Computed values

| crystal | space group | system | method | calculated E_g^dir [eV] | measured |
|---|---|---|---|---|---|
| In3GaSe3S | Pm | 2D slab, 3 ML | PBE+D4 | 0.882 | - |
| BiSbSe2Te | R3m | - | PBEsol+D3(BJ) | 0.346 | BiSbSe2Te (tetradymite solid solution, R-3m): band gap 0.3 eV (77 K, scanning tunneling spectroscopy) |
| Ga2TeSe | P3m1 | - | r2SCAN | 0.686 | GaTe0.5Se0.5 (alloy, monoclinic, C2/m): band gap 1.8 eV (nanostructure, photoluminescence) |
| vacancy-ordered double perovskite rubidium hexachlorotellurate (111) surface | - | 6.1 Å thick layer | PBE | 2.982 | - |
| orthorhombic ruthenium ditelluride | - | - | HSE06@PBE | 1.692 | - |
| In2Ga2Se3Te | Pm | - | HSE06@PBE | 0.870 | - |
| In3Al2P3As2 (11-20) surface | R3m | 8.2 Å thick layer | PBEsol+D3(BJ) | 1.517 | - |
| Ga2AlAs3 | Imm2 | - | rSCAN | 1.107 | - |